Calculated properties

We ran r²SCAN+rVV10 on the (001) surface of AuThN (P4/nmm) and found that its surface energy is 0.9 J/m².
When zirconium digermanide (Cmcm, orthorhombic) is calculated with BEEF-vdW, the calculated band gap is 0.0 eV. In experiments on it, the band gap is 0 eV (oC12 (ZrSi2), a metal, no gap).
When ZnGaON (Pmc2₁, orthorhombic) is calculated with r²SCAN+rVV10, the energy of formation is -1.1 eV per atom.
When three-coordinate oxygen vacancy neighboring two tin impurities in HfO₂ at a relative chemical potential Δμ(O) of −2 eV is calculated with our DFT code (r²SCAN, Freysoldt), the depth of the first electron is 2.22 eV, the optical depth of the first electron is 3.60 eV and the binding energy is 0.631 eV.
We ran rev-vdW-DF2 on LuOI (P4/nmm) and found that its volume is 23 Å³ per atom. Experimentally, LuOI (P4/nmm) has a volume of 22.80 Å³/atom (293 K, diffraction).
We ran HSE on α-arsenic telluride and found that its calculated least direct gap is 0.88 eV. As measured, it has a band gap of 1.0 eV (298 K).
When GeO2, doped with 10^15.6 cm⁻³ Al, grown at 1000 °C with anion share 1 and 10^0 bar of hydrogen, annealed at 700 °C is calculated with VASP (PBEsol with hybrid band edges) (remark: hydrogen from H2 or its compound with the anion, whichever gives it the lower chemical potential), the acceptor level is 0.313 eV.
We ran r²SCAN+rVV10 on Lu₄In₂Se₇ (Cmmm, orthorhombic) and found that its volume is 28 Å³ per atom.
We ran r²SCAN on delafossite NdCuO₂ and found that its volume is 17 Å³ per atom. Experiment gives it a volume of 16.99 Å³/atom (diffraction).
When Si: silicon with 1 As and 1 B added, and 1 Si removed, in charge state −1, structure 01d30c is calculated with our DFT code (PBEsol), the energy from the start is -0.52 eV.
When MgCdSiSe4 (I-4) is calculated with r²SCAN+rVV10, the volume is 26 Å³ per atom.
When Heusler ScPd₂Pb is calculated with r²SCAN+rVV10, the energy of formation is -0.7 eV per atom.
We ran r²SCAN on MnNi₄As₂ (P-42₁m, tetragonal) and found that its density is 8.03 g/cm³, its energy above competing phases is 61 meV/atom, its cohesive energy is 4.18 eV/atom and its states at Fermi level is 0.49 per eV per atom.
We ran r²SCAN on ZrPdSb (Pnma) and found that its volume is 20 Å³ per atom. When ZrPdSb (Pnma) is measured, the volume is 19.17 Å³/atom (diffraction).
When a H interstitial defect (Hᵢ) in CuGeI₃ (P-3m1, trigonal) is calculated with the study of a defect (r²SCAN+rVV10, against HSE06's band edges), the defect's formation energy in mid-gap, under the growth that favours it is 1.71 eV and the formation energy of interstitial H⁺ at the valence-band top, from H2 gas is 1.04 eV.
When Si-face 3C-SiC(111) with mixed H/I/OLi termination (1/3 ML each) under −0.5% strain is calculated with GGA-PBEsol, the grafting energy is -0.826 eV per site.
When Sc₂O₂Se (P-3m1, trigonal) is calculated with r²SCAN, the net moment is 0.0 μB per atom.
When LiTcO₂F₄ (P-42₁m, tetragonal) is calculated with HSE06+D3, the energy of formation is -2.0 eV per atom.
When titanium monobromide (R-3m, rhombohedral) is calculated with r²SCAN+rVV10, the density is 4.98 g/cm³, the cohesive energy is 4.18 eV/atom and the states at Fermi level is 0.25 per eV per atom.
When the (11-23) surface of Pd3Te2 (R32) is calculated with r²SCAN, the surface energy is 0.7 J/m².
We ran r²SCAN on Co₄SiP (Pmn2₁, orthorhombic) (remark: the magnetic order is undecided) and found that its largest atomic moment is 1.37 μB, its magnetisation is 0.54 T, its size of the spin polarisation at Fermi level is 7 % and its lead of parallel spins over the best other order is 3 meV per magnetic atom.
We ran LDA on ThCoGa₃ (I4mm, tetragonal) and found that its calculated band gap is 0.0 eV.
When a (112)-oriented LaNiSi surface (I4₁md, tetragonal) (spin-unpolarized) is calculated with r²SCAN+rVV10, the surface energy is 1.3 J/m².
We ran rev-vdW-DF2 on the (0001) surface of HfNCl (R-3m) and found that its surface energy is 0.1 J/m².
We ran r²SCAN on a (011)-oriented IrPtSi surface (Pnma, orthorhombic) and found that its surface energy is 2.1 J/m².
We ran our DFT code (PBEsol) on 19 nm P-doped Si (6×10²⁰ cm⁻³) on B-doped Si (1×10¹⁸ cm⁻³) after annealing at 1250 °C for 0.01 s and found that its sheet resistance is 198 Ω/sq and its active dopant at the surface is 40.5 10¹⁹ cm⁻³.
We ran r²SCAN+rVV10 on ZnNiF6 (P42nm) and found that its volume is 11 Å³ per atom.
We ran our DFT code (PBEsol) on TiN: the TiN(001) surface with 1 Al and 2 H added, structure add7cd and found that its energy from the start is 1.42 eV.
We ran GGA-PBE on KLaIr₄Ga₄ (P4/mmm, tetragonal) and found that its volume is 20 Å³ per atom.
When CsLaPt₄ (P3m1, trigonal) is calculated with r²SCAN+rVV10, the calculated band gap is 0.0 eV.
When a (100)-oriented Zn₂SiSe₄ surface (I-4, tetragonal) is calculated with r²SCAN+rVV10, the semilocal ionisation energy is 6.34 eV and the semilocal electron affinity is 4.05 eV.
We ran r²SCAN+rVV10 on B19 VPt and found that its net moment is 0.0 μB per atom.